| crystal | space group | case | functional | result | expt. |
|---|---|---|---|---|---|
| K2Cd2OSe2 | C2/m | +1.5% biaxial strain in the (010) plane | r²SCAN | lowest zone-centre optic mode frequency (negative when imaginary) 61.08 cm-1 | - |
| silver aluminum selenide | P4$_2$/m, tetragonal | - | PET-OMAD-S (machine-learned potential) | volume per atom 27.9 Å³ per atom | AgAlSe2 (I-42d): volume = 23.83 Å³/atom (diffraction) |
| AgLi$_2$AsS$_4$ | I-42m, tetragonal | +4.5% (100) biaxial strain, out-of-plane dimension fixed | HSE | computed minimum vertical band gap 2.876 eV | - |
| Rb2HgSiSe4 | I-42m | - | r²SCAN | harmonic average of the effective mass of holes over crystal directions 1.423 m_0 | - |